First-principles data

crystal  space group  case  theory  remark  result  experimental value
(010) orthorhombic Au2O3 surface  Fdd2  6.4 Å film  MACE-MPA-0+D3(BJ) (machine-learned potential)  -  surface formation energy 1.31 J/m2  -
stishovite (SiO2)  P4_2/mnm  (110) surface, 14.8 Å film  r2SCAN  -  IP 8.26 eV  SiO2 (amorphous): ionisation energy 9.4 eV
(11-20) rhombohedral Sc2O3 surface  R-3  5.4 Å film  PBE  doubtful: it includes the strain energy of another functional's geometry  surface formation energy 1.28 J/m2  -
AgP2BiSe6  R-3  -  PBE+D3(BJ)  -  volume 24.7 Å³/atom  volume 25.30 Å³/atom (293 K, diffraction)
(11-20) hexagonal CoAg surface  P-6m2  9.3 Å film  LDA  -  WF 4.35 eV  -
(11-20) rhombohedral Cs2O surface  R-3m  10.7 Å film  PBE  -  avg. NN distance rNN 2.700 Å; slab thickness between the outermost nuclei 8.830 Å; shortest interatomic distance 2.577 Å  -
VTiCN  R3m  (11-20) surface, 7.3 Å film  LDA  -  calculated bandgap 0.00 eV  -
(010) monoclinic AuSe surface  C2/m  5.6 Å film  LDA  -  avg. NN distance rNN 2.454 Å; slab thickness between the outermost nuclei 4.110 Å; shortest interatomic distance 2.401 Å  -
orthorhombic GaSBr  Pmmn  -  PBE0@PBE  -  calculated minimum vertical band gap 3.010 eV  -
rhombohedral ordered Sc0.5In0.5ZrN2  R3m  neutral Zr vacancy (V_Zr) (site 2 of 2), 32-atom cell, from the pure elements  r2SCAN  -  formation energy 3.18 eV  -
(10-10) wurtzite GaAs surface  -  10.6 Å film  PBE  -  surface formation energy 0.48 J/m2  GaAs (F-43m): surface energy 0.73 J/m² (single crystal, (110) face, indentation bend fracture)
(110) tetragonal ordered Hf0.5Ti0.5C surface  P4/mmm  8.9 Å film  r2SCAN  doubtful: it includes the strain energy of another functional's geometry  surface formation energy 1.74 J/m2  -
In2GaAlN4  Cm  (010) surface, 6.7 Å film  HSE06@PBE  -  calculated bandgap 1.95 eV  -
SnSiO4  I-4  -  MACE-MPA-0 (machine-learned potential)  -  volume 18.6 Å³/atom  -
tetragonal NbTe4  P4/mcc  -  PBEsol+SOC  -  calculated bandgap 0.00 eV  band gap 0 eV (metallic, no gap)
diamond-cubic Ge  -  neutral H interstitial (H_i), 54-atom cell, from the pure elements  PET-OMAD-S (machine-learned potential)  -  formation energy 1.11 eV  -